Computed values

- pyrite-type MgTe2 [Pa-3], +0.75% biaxial strain in the (111) plane: DFT-LDA atomic volume 28 Å³ per atom [experiment: unstrained MgTe2 (Pa-3): volume 28.89 Å³/atom (diffraction)]
- Ag4CuNiSn2 [Pm], -3.6% biaxial strain in the (010) plane: PET-OMat-S (machine-learned potential) atomic volume 17 Å³ per atom
- orthorhombic Co4NiSi10 [Immm, #71]: GGA-PBEsol atomic volume 13 Å³ per atom
- Cr5B2Si [I4/mcm]: r²SCAN atomic volume 10 Å³ per atom